Simulation summary

Rb2NbF4 [I4/mmm]
functional: r2SCAN-L
average volume per atom: 18.3 Å³ per atom

1T-titanium diselenide, -2.4% uniaxial strain along [1-100]
functional: rVV10
average volume per atom: 22.2 Å³ per atom
measured: unstrained TiSe2 (P-3m1): volume = 21.80 Å³/atom (diffraction)

Bi2S6SbSc [P1, no. 1]
functional: PET-OMAD-S (machine-learned potential)
average volume per atom: 25.4 Å³ per atom

LaCuAs (lanthanum copper arsenide) [P6_3/mmc, no. 194]
functional: LDA
average volume per atom: 20.3 Å³ per atom

intermetallic MgY3Ga2 [P4/mmm, no. 123]
functional: PBEsol
average volume per atom: 23.3 Å³ per atom

intermetallic NbRu5 [Cmmm, no. 65]
functional: SevenNet-l3i5 (machine-learned potential)
average volume per atom: 14.7 Å³ per atom

In2Ga3AlP6 [Pmm2]
functional: PET-MAD-S 1.6 (machine-learned potential)
average volume per atom: 22.0 Å³ per atom

MgLa2SnO6 (magnesium lanthanum tin oxide) [R-3, no. 148], +2.4% uniaxial strain along [0001]
functional: PBEsol
average volume per atom: 12.9 Å³ per atom